When D022 tantalum trialuminide (-2.4% biaxial strain in the (110) plane) is calculated with PBEsol (remark: without LO-TO splitting), the highest zone-center phonon is 405 cm⁻¹.

We ran PBEsol on α-elemental tin (+0.5% biaxial strain in the (001) plane) (remark: without LO-TO splitting) and found that its highest zone-center phonon is 182 cm⁻¹. Experimentally, Sn (alpha-Sn, diamond structure, Fd-3m) has a highest zone-centre phonon of 197 cm⁻¹ (film, Raman spectroscopy).

We ran PET-OMAD-S (machine-learned potential) on SnAgMg (space group F-43m, cubic) (remark: without LO-TO splitting) and found that its highest zone-center phonon is 196 cm⁻¹.

When GaScN2 (space group R3m) is calculated with PBEsol (remark: without LO-TO splitting), the highest zone-center phonon is 639 cm⁻¹.